DFT results

We ran PBEsol on AlNbC2 (P63mc) and found that its lowest q = 0 optical phonon frequency ν_opt (minus sign if imaginary) is 102.0 cm^-1.
When Ba2SbTaO6 (Fm-3m) is calculated with LDA, the mean atomic volume is 14.8 Å3/atom.
We ran LDA on intermetallic AgCu2Ni (F-43m) (using the AgCu2Al cell parameters) and found that its net magnetic moment μ is 0.00 μ_B/atom.
When PdCuCo4 (P4/mmm) is calculated with PBE (remark: doubtful), the D(E) averaged from about 0.2 eV below to about 0.2 eV above EF is 1.414 states/eV per atom.
When siderite (FeCO3) (R-3c) (ferromagnetic) is calculated with rVV10 (remark: doubtful: it includes the strain energy of another functional's geometry), the formation energy is -1.31 eV per atom. Experimentally, FeCO3 (R-3c) has a formation enthalpy of -740.6 kJ/mol (298 K).
We ran PBE0 on NaAlTe2 (sodium aluminum telluride) (I4/mcm) (under 1 GPa) and found that its computed bandgap is 2.73 eV.
We ran PW91 on ordered Ge0.5Si0.5O2 (R-3m) (remark: doubtful: it includes the strain energy of another functional's geometry) and found that its formation energy is -2.05 eV per atom.
We ran MACE-MPA-0 (machine-learned potential) on Ge2Sb2Te5 (Cm) (+3% strain applied along the [001] axis) and found that its E_strained − E_unstrained is 3.329 meV/atom and its uniaxial stress (tension positive) is 1.035 GPa.
When dwornikite (H2NiSO5) is calculated with PBE, the shortest S–neighbor distance in the first coordination shell is 1.479 angstrom and the maximum distance from S to its first-shell neighbors is 1.507 angstrom.
When Rb2Gd2Ti3O10 (I4/mmm) is calculated with PBE+U, the net magnetic moment μ is 0.82 μ_B/atom.
When LiV6O15F (Amm2) is calculated with PBE+U, the maximum spin magnetic moment on a single atom is 0.000 Bohr magnetons.
When SnS2 (tin sulfide) (Fd-3m) (+0.8% strain applied along the [111] axis) is calculated with PET-OMat-S+D3(BJ) (machine-learned potential), the E_strained − E_unstrained is 0.370 meV/atom and the uniaxial stress (tension positive) is 0.677 GPa.
When NaLuS2 (sodium lutetium sulfide) (R-3m) is calculated with optB88-vdW, the computed Eg (direct) is 3.205 eV.
We ran PW91 on moissanite-6H (SiC) and found that its formation energy is -0.25 eV per atom. In the lab, it shows a formation enthalpy of -65.2 kJ/mol (6H, 298 K).
We ran PBEsol on rock-salt AlSb (Fm-3m) and found that its mean atomic volume is 23.2 Å3/atom. When AlSb (F-43m) is measured, the volume is 28.86 Å³/atom (diffraction).
We ran PBE+D3(BJ) on AuTeI (P21/c) and found that its effective mass of electrons is 0.70 m0.
We ran PBE+D3 on ordered Ba0.5Sr0.5PbO3 (P4/mmm) (remark: doubtful) and found that its D(E) averaged from about 0.2 eV below to about 0.2 eV above EF is 0.105 states/eV per atom.
We ran PET-OMat-S (machine-learned potential) on intermetallic TiNbMo2 (C2/m) and found that its Voigt–Reuss–Hill shear modulus is 42.32 GPa, its Young's modulus E in the Hill approximation is 118.1 GPa, its ν_VRH is 0.395, its polycrystalline P-wave velocity is 5.393 km/s, its transverse acoustic velocity vT in polycrystalline form is 2.246 km/s and its Debye temperature from elastic constants is 297.4 K.
We ran PBE+D3(BJ) on intermetallic AuIn (Pm-3m) and found that its mean atomic volume is 20.4 Å3/atom.
When ordered In0.75Al0.25P0.5As0.5 (Cm) (under biaxial strain of +2% in the (001) plane) is calculated with PET-OMat-S (machine-learned potential), the E_strained − E_unstrained is 6.449 meV/atom and the mean in-plane stress (negative in compression) is 1.925 GPa.
We ran PBE+U on Cd2MnGeO5 (P4/nmm) and found that its formation energy is -1.79 eV per atom.
We ran TPSS on B2NSb (R3m) (remark: doubtful: it includes the strain energy of another functional's geometry) and found that its formation energy is 0.79 eV per atom.
When SrPdZnGe2 (strontium palladium zinc germanide) (I-4m2) (+1.5% strain applied along the [100] axis) is calculated with PBEsol, the D(E) averaged from about 0.2 eV below to about 0.2 eV above EF is 0.327 states/eV per atom, the E_strained − E_unstrained is 1.662 meV/atom and the uniaxial stress (tension positive) is 1.803 GPa.
We ran WC on ScIn3O6 (scandium indium oxide) (R3) (remark: doubtful) and found that its harmonic mean of the directional hole effective masses is 1.950 m0.
When ordered Sn0.25Si0.75 (Pmn2_1) (shear strain of +1.8% between the [010] and [100] directions) is calculated with PET-MAD-S 1.6 (machine-learned potential), the E_strained − E_unstrained is 0.690 meV/atom and the τ is 0.545 GPa.
We ran PBE+D3(BJ) on Nb2WMoS8 (Cm) (-2.4% biaxial strain in the (100) plane) and found that its E_strained − E_unstrained is 18.00 meV/atom and its mean in-plane stress (negative in compression) is -6.760 GPa.
We ran PET-OMat-S (machine-learned potential) on ordered In0.8Ga0.2Sb (R3m) and found that its incompressibility is 39 GPa.
When In2PAs (P-4m2) (+2.25% uniaxial strain along [001]) is calculated with LDA (remark: without LO-TO splitting), the highest optical phonon frequency at Γ is 301 cm^-1.
When TiNbC (titanium niobium carbide) (R3m) is calculated with MACE-MPA-0 (machine-learned potential), the lowest q = 0 optical phonon frequency ν_opt (minus sign if imaginary) is 182.0 cm^-1.
We ran PBE on Sr2TiTaO6 (strontium titanium tantalum oxide) (P4/mmm) (+3% strain applied along the [100] axis) and found that its mean atomic volume is 13.2 Å3/atom.
When Mg5Cu2O7 (magnesium copper oxide) (C2/m) is calculated with r2SCAN, the D(E) averaged from about 0.4 eV below to about 0.4 eV above EF is 0.148 states/eV per atom, the spin polarization near EF is -86.77 % and the maximum spin magnetic moment on a single atom is 0.649 Bohr magnetons.
We ran rSCAN on Ge3Hf3N8 (P-6) and found that its harmonic mean of the directional hole effective masses is 1.367 m0.